DFT results

Task: estimate the PBE+U result for Ca5Ni2VO10 in I4/mmm, tetragonal.
Answer: highest spin moment of any atom 1.250 μB

Task: estimate the PBE+U result for Mg2NiGaO5 in Ima2.
Answer: highest spin moment of any atom 1.360 μB

Task: estimate the PBEsol result for Ca2Cr2O5 in Pbam, orthorhombic ((001) in-plane biaxial strain of +2%, no out-of-plane cell relaxation) (remark: not the ground state).
Answer: highest spin moment of any atom 2.205 μB, strain energy per atom 7.455 meV/atom and half-trace of the in-plane stress tensor (compression negative) 4.988 GPa

Task: estimate the PBE+U result for Cs2CdNiF6 in P4/mmm, tetragonal.
Answer: highest spin moment of any atom 1.840 μB

Task: estimate the PBE result for VMn2P12 in C2/c, monoclinic.
Answer: highest spin moment of any atom 0.760 μB

Q: What does PBE+D3 give for Na2CuF4 in P2_1/c, monoclinic (+1.5% biaxial strain parallel to (100))?
A: The highest spin moment of any atom is 0.760 μB.

Task: estimate the PBEsol result for Cs6CuZnCl10 in I-42m, tetragonal.
Answer: highest spin moment of any atom 0.502 μB

Task: estimate the PBEsol result for CuAlCr4S8 in F-43m (at 12 GPa).
Answer: highest spin moment of any atom 2.624 μB
Experiment gives CuAlCr4S8 (F-43m) at ambient pressure an ordered moment of 2.2 μB (for Cr, 2 K, powder neutron diffraction).

Task: estimate the PBE result for V4RuNi2Ge8 in P-4m2, tetragonal.
Answer: highest spin moment of any atom 0.000 μB

Task: estimate the HSEsol result for cubic SrRuO3 in Pm-3m (remark: doubtful).
Answer: highest spin moment of any atom 1.228 μB
Measurements on SrRuO3 (Pnma) find an ordered moment of 1.4 μB (for Ru, neutron powder diffraction).

Task: estimate the rev-vdW-DF2 result for CrMnP2S6 in C2, monoclinic.
Answer: highest spin moment of any atom 3.934 μB

Task: estimate the PBE result for CsCrP2Se7 in C2 (-0.5% uniaxial strain along [100]).
Answer: highest spin moment of any atom 2.843 μB, strain energy per atom 0.109 meV/atom and uniaxial stress σ (positive in tension) -0.203 GPa

Task: estimate the r²SCAN result for Mg2Co2Ir2O9 in P-3c1, trigonal.
Answer: highest spin moment of any atom 0.900 μB

Task: estimate the PBEsol result for CaFeF4 in I4/mcm, tetragonal (-2.4% biaxial strain parallel to (001)).
Answer: highest spin moment of any atom 3.647 μB, strain energy per atom 7.838 meV/atom and half-trace of the in-plane stress tensor (compression negative) -3.716 GPa

Q: What does PBE give for Ta3FeAl2C in Fd-3m, cubic?
A: The highest spin moment of any atom is 0.000 μB.

Q: What does r²SCAN give for Mn4Sn4O13 in F-43m, cubic?
A: The highest spin moment of any atom is 2.830 μB.

Q: What does WC give for MnO in R-3m?
A: The highest spin moment of any atom is 4.161 μB.
Experimentally, it has an ordered moment of 4.61 μB (for Mn, 2 K, neutron powder diffraction).

Q: What does PBEsol give for VHfZrNbO8 in I-4 (at 1.5 GPa)?
A: The highest spin moment of any atom is 1.325 μB.

Q: What does r²SCAN give for Sr4MnSn3O12 in P4/mmm, tetragonal?
A: The highest spin moment of any atom is 3.030 μB.

Task: estimate the PBE+D2 result for VCl2 in C2/m, monoclinic.
Answer: highest spin moment of any atom 2.317 μB

Q: What does PBE+U give for Cd2MnO3 in Immm, orthorhombic?
A: The highest spin moment of any atom is 4.610 μB.

Task: estimate the PBEsol result for AgMn4O8 in R-3m, rhombohedral (+2.4% [11-20] uniaxial strain, lateral dimensions fixed).
Answer: highest spin moment of any atom 2.635 μB, strain energy per atom 4.998 meV/atom and uniaxial stress σ (positive in tension) 5.884 GPa

Task: estimate the PBE+U result for Sr4Mn6MoO16 in I-43m.
Answer: highest spin moment of any atom 3.850 μB

Task: estimate the PBE+U result for RbMnP3O9 in R3, rhombohedral.
Answer: highest spin moment of any atom 4.660 μB

Q: What does HSE06@PBE give for Na4RuIrO6 in C2?
A: The highest spin moment of any atom is 1.523 μB.

Task: estimate the PBE result for HfMo2IrO8 in C2/m, monoclinic (remark: doubtful).
Answer: highest spin moment of any atom 0.808 μB

Q: What does r2SCAN+rVV10 give for CuSn3O4 in Fmm2?
A: The highest spin moment of any atom is 0.570 μB.

Task: estimate the PBE result for NiHfTa2O8 in P2, monoclinic.
Answer: highest spin moment of any atom 1.588 μB

Task: estimate the r²SCAN result for perovskite RbMnF3 in Pm-3m.
Answer: highest spin moment of any atom 4.573 μB

Q: What does r²SCAN give for AgCrVO4 in Cmcm?
A: The highest spin moment of any atom is 3.580 μB.

Task: estimate the HSE06 result for NiZrF6 in Fm-3m, cubic.
Answer: highest spin moment of any atom 1.788 μB

Task: estimate the PBE result for FeSbS4 in Cmmm, orthorhombic.
Answer: highest spin moment of any atom 1.969 μB